14H-silicon carbide, -1.6% uniaxial strain along [1-100] by DFT-PBEsol → calculated VBM–CBM gap 1.47 eV; vs measured: unstrained SiC (2H, P63mc): band gap 3.33 eV (indirect, exciton gap)
HfAgSn [P-62m] by DFT-r2SCAN → calculated VBM–CBM gap 0.00 eV
PbCaHf2O6 [P4/mmm], at 3 GPa by PBE0 → calculated VBM–CBM gap 5.14 eV
ZrWN [P3m1], on the lattice of ZrWC by DFT-PBE → calculated VBM–CBM gap 0.00 eV
InAlAsBi [Pmm2], +3.6% shear strain between [010] and [001] by PBE+D3(BJ) → calculated VBM–CBM gap 0.00 eV
fluorite-type Al2Cu, +1% biaxial strain in the (111) plane, other dimensions held by DFT-PBE → calculated VBM–CBM gap 0.00 eV; vs measured: unstrained Al2Cu (Al2Cu type, I4/mcm): band gap 0 eV (a metal, no gap)
TiSbI [P3m1], at 1 GPa by DFT-HSE06 → calculated VBM–CBM gap 0.57 eV
2H-zinc sulfide, +0.8% uniaxial strain along [11-20] by DFT-PBEsol → calculated VBM–CBM gap 2.13 eV; vs measured: unstrained ZnS (2H, P63mc): band gap 3.91 eV (2 K, gap at Gamma)
Bi2TeSe [P3m1], +2% biaxial strain in the (0001) plane, other dimensions held by HSE06@PBE (remark: doubtful: the step to a band edge, which was taken from another method's bands, may not hold here) → calculated VBM–CBM gap 0.31 eV
InScN2 [P-4m2], -1% biaxial strain in the (001) plane by GW (G₀W₀@PBE) → calculated VBM–CBM gap 2.05 eV
thortveitite-type indium disilicate by DFT-r2SCAN → calculated VBM–CBM gap 3.31 eV
CoAgGe2 [Pmn21], at 3 GPa by DFT (LDA) → calculated VBM–CBM gap 0.00 eV
Hf2ZrTiO8 [I-42m], +1.6% uniaxial strain along [100] by DFT-PBEsol → calculated VBM–CBM gap 3.28 eV
Hf2CoNi2Si4 [Imm2] by DFT-PBEsol → calculated VBM–CBM gap 0.00 eV
In2Ga2SSe3 [P3m1], -1.5% biaxial strain in the (0001) plane by r2SCAN+D3(BJ) → calculated VBM–CBM gap 1.16 eV
Hf2ZrSe6, 2D sheet by GLLB-SC → calculated VBM–CBM gap 1.16 eV
SnGeS4 [P-3m1] by rev-vdW-DF2 → calculated VBM–CBM gap 0.55 eV
ilmenite-type zinc metastannate by DFT (LDA) → calculated VBM–CBM gap 1.55 eV; vs measured: optical gap 3.7 eV (at an unstated temperature, by optical absorption)
WReS3Te [P3m1] by DFT-r2SCAN → calculated VBM–CBM gap 0.00 eV
OsIrSe4 [P2/m] by r2SCAN+rVV10 → calculated VBM–CBM gap 0.00 eV
beta-Li3N [P63/mmc], +2.25% biaxial strain in the (10-10) plane, other dimensions held by DFT (LDA) → calculated VBM–CBM gap 1.12 eV; vs measured: unstrained Li3N (hexagonal alpha-Li3N, P6/mmm): band gap 2.18 eV (single crystal, optical measurement)
KLaTi2O6 [Pmm2] by DFT-PBE → calculated VBM–CBM gap 2.06 eV
BN [P-6m2], -3% biaxial strain in the (0001) plane by GLLB-SC → calculated VBM–CBM gap 7.42 eV; vs measured: unstrained BN (P-6m2): optical gap 6.04 eV (deep-UV cryogenic micro-photoluminescence of the exciton)
TiIr3O8 [Cmmm], -1% uniaxial strain along [001] by DFT-PBE → calculated VBM–CBM gap 0.00 eV